PET-MAD-S 1.6 (machine-learned potential) predicts that orthorhombic SrPtSn₃ (space group Fmm2, orthorhombic) has a highest zone-centre vibration of the computed cell of 189.8 cm⁻¹.
HISS gives tetragonal CdPb₄SSe₄ (space group I4̄m2, tetragonal) (in the unit cell of CdHg₄SSe₄) a calculated band gap of 0.2 eV.
HSE06 hybrid DFT predicts that RuRhAl (space group Cmcm) (on the lattice of RuCoAl) has a density of states within about 0.2 eV of the Fermi level of 0.551 states/eV per atom.
DFT (PBEsol) gives Ga2SiS (space group I-42d) a bulk modulus of 67 GPa.
HISS predicts that ScAgGa (space group P-6m2) (+1.5% uniaxial strain along [1-100], other dimensions held) (remark: without LO-TO splitting) has a highest zone-center phonon of 211 cm-1.
DFT (PBEsol) predicts that tetragonal K₂SrSnTe₄ (space group I4̄2m, tetragonal) (uniaxial strain ∥ [100]: +1.5%) (remark: without LO-TO splitting) has a highest zone-center phonon of 174 cm-1.
DFT-LDA gives tetragonal CdIn₂SiP₄ (space group I4̄2m, tetragonal) a formation energy of -0.2 eV/atom.
HSE06 hybrid DFT predicts that monoclinic ordered Cs₀.₅K₀.₅CdAs (space group C2/m, monoclinic) has a calculated band gap of 0.4 eV.
DFT (PBEsol) gives monoclinic Y₂ScIn₃Se₆ (space group C2/m, monoclinic) (remark: doubtful: it relaxed to a cell whose proportions differ from the given one's by over 8%) a hole mass (harmonic mean over directions) of 0.183 m_e, a shear modulus (Hill average) of 26.10 GPa, a Young's modulus (Hill average) of 65.39 GPa, a highest zone-centre vibration of the computed cell of 228.0 cm⁻¹, an energy of mixing from ScInSe2 and YInSe2 in the R-3m structure of 4.860 meV/atom and a Poisson's ratio (Hill average) of 0.253.
r2SCAN meta-GGA predicts that VMo (space group P4/nmm) (2 + 2 superlattice) has a resistivity at 300 K of 7 μΩ cm.
SevenNet-l3i5 (machine-learned potential) gives tetragonal In₄GeBi₂S (space group I4̄2m, tetragonal) (remark: without LO-TO splitting) a highest zone-center phonon of 194 cm-1.
SCAN gives cubic RuPdP (space group F4̄3m, cubic) a density of states within about 0.2 eV of the Fermi level of 0.369 states/eV per atom and a mean Fermi velocity of 7.675 10⁵ m/s.
HSE06 hybrid DFT predicts that cubic Gd₃YO (space group Pm3̄m, cubic) (pressurized to 0.5 GPa) has a magnetic moment of 5.0 μB/atom.
DFT-LDA gives gamma-TiAl (space group P4/mmm) a volume of 15 Å³/atom.
SG4 gives monoclinic W₅Nb₃ (space group Pm, monoclinic) a density of states within about 0.2 eV of the Fermi level of 0.790 states/eV per atom.
DFT (PBEsol) gives cubic MgRh₂In (space group Fm3̄m, cubic) (in the unit cell of MgNi₂In) a resistivity at 300 K of 3 μΩ cm.
HSE06 hybrid DFT gives hexagonal cobalt carbodiimide (CoCN₂) (space group P6₃/mmc, hexagonal) (under biaxial strain of -2% in the (0001) plane) a density of states within about 0.2 eV of the Fermi level of 0.253 states/eV per atom, an energy relative to the unstrained cell of 6.030 meV/atom and a mean in-plane stress, positive in tension of -5.737 GPa.
HSE06 hybrid DFT predicts that orthorhombic hafnium monosilicide (HfSi) (space group Cmcm, orthorhombic) (remark: doubtful) has a mean Fermi velocity of 5.987 10⁵ m/s.
MACE-MPA-0 (machine-learned potential) gives cubic HfPdAgGa (space group F4̄3m, cubic) (remark: without LO-TO splitting) a highest zone-center phonon of 150 cm-1.
PET-MAD-S 1.6 (machine-learned potential) gives orthorhombic RbSc₂Br₇ (space group Cmmm, orthorhombic) (remark: without LO-TO splitting) a highest zone-center phonon of 204 cm-1.
DFT (PBEsol) gives triclinic ordered SrSe₁.₅S₁.₅ (space group P1, triclinic) a bulk modulus of 35 GPa.
DFT (PBEsol) predicts that trigonal RaP₂O₆ (space group P3̄1m, trigonal) has an elastic constant C33 of 235.5 GPa, an elastic constant C44 of 46.94 GPa, a Poisson's ratio (Hill average) of 0.273, a longitudinal speed of sound in a polycrystal of 6.456 km/s, a transverse speed of sound in a polycrystal of 3.607 km/s and an elastic Debye temperature of 520.3 K.
SevenNet-l3i5 (machine-learned potential) gives tetragonal Cd₄Co (space group I4/m, tetragonal) a lowest optical phonon at the zone centre (negative if imaginary) of 59.42 cm⁻¹.
rev-vdW-DF2 predicts that monoclinic W₃Ni₂ (space group C2/m, monoclinic) (remark: doubtful: it includes the strain energy of another functional's geometry) has a formation energy of 0.0 eV/atom.
r2SCAN meta-GGA gives HfNi2Si3 (space group P-4m2) (remark: without LO-TO splitting) a highest zone-center phonon of 377 cm-1.
vdW-DF3-opt1 predicts that orthorhombic ordered Cd₀.₂₅Hg₀.₇₅Se₀.₅Te₀.₅ (space group Cmm2, orthorhombic) has a formation energy of -0.2 eV/atom.
r2SCAN+D3(BJ) gives Na2PtI4Br2 (space group P-1) a formation energy of -1.1 eV/atom.
r2SCAN+D3(BJ) predicts that wurtzite zinc selenide has a calculated band gap of 2.0 eV. Experimentally, ZnSe (P63mc) has a band gap of 2.83 eV (wurtzite, 300 K, direct).
DFT (PBEsol) gives rhombohedral Rb₄BeP₂ (space group R3̄m, rhombohedral) an elastic Debye temperature of 169.8 K.
r2SCAN meta-GGA gives rock-salt titanium nitride (space group Fm3̄m, cubic) (under biaxial strain of +1.5% in the (001) plane) a resistivity at 300 K of 19 μΩ cm. As measured, unstrained TiN (rock-salt, Fm-3m) has a resistivity of 25 μΩ cm.
MACE-MPA-0 (machine-learned potential) gives orthorhombic strontium peroxide (SrO₂) (space group Immm, orthorhombic) a formation energy of -2.1 eV/atom. When SrO2 (I4/mmm) is measured, the formation enthalpy is -633.6 kJ/mol (298 K, Kubaschewski thermochemical tables).
r2SCAN meta-GGA predicts that wurtzite InN (space group P63mc) has a bulk modulus of 140 GPa. Measurements on InN (P63mc) find a bulk modulus of 126 GPa (wurtzite).